Mn2AuZn [P4/mmm], -1.5% uniaxial strain along [001] by PBE -> net spin moment 0.00 μB/atom
Ge2Sc2Te5 [P-3m1], uniaxially strained by +2% along [1-100] by optB86b-vdW -> harmonic mean of the directional hole effective masses 0.652 m_0
Ti2SrBaO6 [P4/mmm] by LDA+U -> average volume per atom 12.1 A^3/atom
calcite-type AlBO3, biaxially strained by +3% in the (0001) plane, cell otherwise fixed by PBEsol -> static dielectric constant 9.8
Cd2AsCl [R3m] by LDA (remark: doubtful: the cell is unstable against strain in DFT) -> incompressibility 38 GPa
gamma-GaSe [R3m] by r²SCAN+D3(BJ) (remark: without LO-TO splitting) -> highest Γ-point phonon frequency 314 1/cm [experiment: highest zone-centre phonon = 307.4 cm⁻¹ (γ, single crystal, 298 K, A1 mode, Raman scattering)]
ReSeTe [P-6m2] by PBEsol -> average DOS within approximately ±0.2 eV of the Fermi level 0.967 states/eV per atom, max. atomic spin moment ms 0.000 μ_B, near-EF spin polarization 10.74 %
Fe2IrPd [P4/mmm], +1.6% biaxial strain in the (001) plane by RPBE -> net spin moment 0.00 μB/atom
KNa2Te3 [P-62m] by SevenNet-l3i5 (machine-learned potential) -> minimum optical phonon frequency ω_min at the Γ point (imaginary modes negative) 26.94 1/cm
Cr4TaC5 [R-3m], AFM, alternating (11-20) planes by PBEsol -> average DOS within approximately ±0.4 eV of the Fermi level 0.826 states/eV per atom
In2AlSb3 [I-4m2], +1% biaxial strain in the (001) plane by WC (remark: doubtful: the gap is so narrow that the bands may be crossed or inverted) -> calculated band-gap energy 0.04 eV
WS2 [P63/mmc], +1% biaxial strain in the (0001) plane by CHGNet 0.3.0+D3(BJ) (machine-learned potential) -> average volume per atom 17.9 A^3/atom [experiment: unstrained WS2 (P63/mmc): volume = 17.68 Å³/atom (diffraction)]
Ti3TaSi4 [Pmmm], uniaxially strained by +3% along [100] by r2SCAN -> average DOS within approximately ±0.2 eV of the Fermi level 0.565 states/eV per atom
Co3LaB4O12 [R32], +2% equibiaxial strain in (0001) by HSE06 -> calculated band-gap energy 3.71 eV
AlTaO4 [Cmc21] by HSE03 -> calculated band-gap energy 4.66 eV
Cu7InO4 [C2/m], +2.25% equibiaxial strain in (001) by r2SCAN -> cell length a 6.527 Å, unit cell dimension b 6.133 Å, lattice parameter c 8.715 Å, density 6.021 g/cm^3, average distance from each atom to its closest neighbor 1.893 Å, smallest first-neighbour distance of oxygen 1.827 Å
Ga3NP2 [P3m1] by revPBE -> C44 48.25 GPa, νH 0.258, HV (empirical estimate) 7.436 GPa, polycrystalline longitudinal elastic wave velocity vl 5.946 km s⁻¹, vt (polycrystal) 3.394 km s⁻¹, elastic-constant Debye temperature TD 424.9 K
Al6Sb5As [Pm] by PBE -> calculated band-gap energy 0.80 eV
γ-TiH [P42/mmc], +3% biaxial strain in the (001) plane, other dimensions held by PET-OMAD-S (machine-learned potential) (remark: without LO-TO splitting) -> highest Γ-point phonon frequency 1345 1/cm
Sb2Te3 [Immm] by LDA (remark: doubtful: it includes the strain energy of another functional's geometry) -> energy relative to the C2/m phase 53.00 meV atom⁻¹
SnZnSe2 [P3m1] by PBE -> conduction-band effective mass 0.37 m_0
Cd5Se4Te [I-4m2] by PET-OMAD-S (machine-learned potential) -> C44 20.61 GPa, νH 0.366, polycrystalline longitudinal elastic wave velocity vl 3.457 km s⁻¹, vt (polycrystal) 1.588 km s⁻¹, elastic-constant Debye temperature TD 172.8 K
sphalerite-type CdSe, +1% equibiaxial strain in (001) by MACE-MPA-0 (machine-learned potential) -> average volume per atom 30.5 A^3/atom [experiment: unstrained CdSe (P63mc): volume = 28.05 Å³/atom (diffraction)]
ordered SnSe1.5Te0.5 [P3m1], keeping the Mo2Se3Te lattice by PBE+D3(BJ) -> average distance from each atom to its closest neighbor 2.779 Å, average distance from the Sn site to its 6 nearest neighbors 2.868 Å